Calculated properties

At the r2SCAN+rVV10 level, RbNa2Au3Bi2 in R-3m shows a density ρ of 8.62 g/cm3 and a cohesive energy of 2.81 eV/atom.

At the r2SCAN+rVV10 level, TaI4Br in Pmmn shows a volume of 44 Å^3/atom.

According to r²SCAN, V3Ca2O5 in P42/m has a density ρ of 4.61 g/cm3, a signed distance to the hull of all other phases (positive above) of 79 meV per atom and a cohesive energy of 5.81 eV/atom.

According to r2SCAN+rVV10, Co2P in Pnma has a net spin moment of 0.0 μB per atom.

According to r²SCAN, cubic perovskite ZnAgF3 has a r2SCAN-calculated ε_inf of 2.85.

According to r²SCAN, Ga2Ag3Mg in Immm (no spin) has a density ρ of 7.83 g/cm3, a cohesive energy of 2.70 eV/atom and a density of states at the Fermi energy of 0.28 per eV per atom.

At the GGA-PBE level, Ir9Cu in R-3m shows a density ρ of 20.82 g/cm3, a signed distance to the hull of all other phases (positive above) of 18 meV per atom, a cohesive energy of 6.94 eV/atom and a density of states at the Fermi energy of 0.90 per eV per atom.

Experiment gives GeSe (Pnma) a band gap of 1.0 eV (single crystal, optical absorption). At the GW (G0W0 from r2SCAN) level, orthorhombic GeSe shows a theoretical energy gap of 1.5 eV.

When Al2MgO4 (Fd-3m) is measured, the cohesive energy is 6.101 eV per atom. When Al2MgO4 (spinel, Fd-3m) is measured, the density is 3.6 g/cm³ (296 K). According to r²SCAN, Al2MgO4 in Pmma has a density ρ of 3.55 g/cm3 and a cohesive energy of 6.11 eV/atom.

According to HSE, PdRa2TeO6 in Fm-3m has a net spin moment of 0.0 μB per atom.

At the r²SCAN level, Tl2CeCl6 in Fm-3m shows a heat of formation of -1.8 eV/atom.

At the r²SCAN level, BaBe2P2O8 in P-3 shows a volume of 13 Å^3/atom.

According to r²SCAN, Co2VTi3B4 in Cmmm has a volume of 10 Å^3/atom.

At the r²SCAN level, SnCuHf in P63/mmc shows a bulk modulus B0 of 111 GPa.

At the r2SCAN+U+rVV10 level, K2FeF4 in I4/mmm shows a heat of formation of -2.8 eV/atom.

According to r²SCAN, NbTi2N2 in Immm has a heat of formation of -1.5 eV/atom.

According to r²SCAN, FeMnO4 in P312 has a density ρ of 5.31 g/cm3, a signed distance to the hull of all other phases (positive above) of 53 meV per atom, a cohesive energy of 4.87 eV/atom and a density of states at the Fermi energy of 0.35 per eV per atom.

When Cu2TlO2 (Imma) is measured, the volume is 14.99 Å³/atom (diffraction). At the r²SCAN level, Cu2TlO2 in Imma shows a volume of 15 Å^3/atom.

At the r²SCAN level, Tl5Lu3 in Cmcm shows a theoretical energy gap of 0.0 eV.

At the r²SCAN level, La2GdAs2 in P-3m1 shows a maximum on-site magnetic moment of 7.08 μB, a volume magnetization μ0M of 0.00 T, a modulus of the electron spin polarization P(EF) of 0.0 % and an energy gain of the FM state over the most stable alternative spin configuration of -11.1 meV per magnetic atom.

According to r²SCAN, RbIF6 in Fm-3m has a density ρ of 2.44 g/cm3 and a cohesive energy of 2.91 eV/atom.

According to r2SCAN+rVV10, Au5Cs3Te4 in C2/m has a theoretical smallest valence-to-conduction band separation at the same k-point of 1.89 eV.

When MnLiO2 (Pmmn) is measured, the volume is 9.23 Å³/atom (diffraction). At the r2SCAN+U level, MnLiO2 in C2/c shows a volume of 9 Å^3/atom.

At the r2SCAN+rVV10 level, CuGd2O2N in Immm shows a theoretical smallest valence-to-conduction band separation at the same k-point of 0.77 eV.

At the r²SCAN level, LaMnGa3 in I-4m2 shows a maximum on-site magnetic moment of 3.86 μB, a volume magnetization μ0M of 0.46 T, a modulus of the electron spin polarization P(EF) of 31 % and an energy gain of the FM state over the most stable alternative spin configuration of 89.3 meV per magnetic atom.

According to r2SCAN+D4, AuHg2Te2F in Pm has a heat of formation of -0.5 eV/atom.

At the r²SCAN level, PdF2 in P-31m shows a bulk modulus B0 of 91 GPa.

At the r2SCAN+U level, Co2Ag3Cl10 in R-3 shows a density ρ of 2.94 g/cm3 and a signed distance to the hull of all other phases (positive above) of 110 meV per atom.

According to r2SCAN+rVV10, BeBa2Se2F2 in Ibam has a net spin moment of 0.0 μB per atom.

Experiment gives Nb2Mg4O9 (P-3c1) a formation enthalpy of -4424 kJ/mol (powder, DSC heat of reaction of MgO with Nb2O5). At the r2SCANh level, Nb2Mg4O9 in P-3c1 shows a heat of formation of -3.0 eV/atom.

At the HSE level, BiYTeS2 in R3m shows a theoretical energy gap of 1.8 eV.

According to HSE, MgSrLi2P2 in P2/m has a theoretical smallest valence-to-conduction band separation at the same k-point of 1.82 eV.